r2SCAN run on In2AlN3 (Cmc21), neutral In interstitial, 24-atom cell finished: computed widest gap near the Fermi level = 0.634 eV, computed gap between filled and empty levels = 0.000 eV
revPBE run on GaIn3O6 (R3) finished: computed widest gap near the Fermi level = 1.462 eV, computed gap between filled and empty levels = 1.462 eV
HSE06@PBE run on anatase-type ZrO2 (#141), neutral oxygen vacancy, calculated in a cell of 30 atoms finished: computed widest gap near the Fermi level = 3.964 eV, computed gap between filled and empty levels = 1.819 eV; vs experiment: undoped ZrO2 (P21/c): band gap 5.5 eV
HSE06 run on SnGe4SiN8 (#12) finished: computed widest gap near the Fermi level = 2.851 eV, computed gap between filled and empty levels = 2.851 eV
r2SCAN run on Al3AsP2 (#156) finished: computed widest gap near the Fermi level = 1.688 eV, computed gap between filled and empty levels = 1.688 eV
PBE run on ZnCd3Mg2Te6 (#3), indium incorporated on the cadmium sublattice (site 1 of 2), sublattice concentration 1/6 finished: computed widest gap near the Fermi level = 0.815 eV, computed gap between filled and empty levels = 0.000 eV
PBEsol run on AlBN2 (R3m), neutral N vacancy (site 1 of 4), 32-atom cell (remark: doubtful: the moment doesn't fit the electron count, so bands are partly filled on this k-mesh) finished: computed widest gap near the Fermi level = 1.795 eV, computed gap between filled and empty levels = 0.000 eV
r2SCAN run on Ga3P2As (#156), neutral gallium vacancy (next to 4 P), calculated in a cell of 24 atoms (remark: doubtful: the moment doesn't fit the electron count, so bands are partly filled on this k-mesh) finished: computed widest gap near the Fermi level = 1.099 eV, computed gap between filled and empty levels = 0.000 eV
PBEsol run on wurtzite GaN, silicon incorporated on the gallium sublattice, Si doping level: 25% finished: computed widest gap near the Fermi level = 1.683 eV, computed gap between filled and empty levels = 0.000 eV; vs experiment: undoped GaN (wurtzite, P63mc): band gap 3.5 eV (300 K)
revPBE+D3 run on Bi2Sb2S3Te3 (#8) finished: computed widest gap near the Fermi level = 0.312 eV, computed gap between filled and empty levels = 0.312 eV
SCAN run on GeSiO4 (#65) finished: computed widest gap near the Fermi level = 3.855 eV, computed gap between filled and empty levels = 3.855 eV
PBEsol+D3(BJ) run on Sn2ZnMgO6 (#146), gallium incorporated on the zinc sublattice, sublattice concentration 1/4 finished: computed widest gap near the Fermi level = 1.535 eV, computed gap between filled and empty levels = 0.000 eV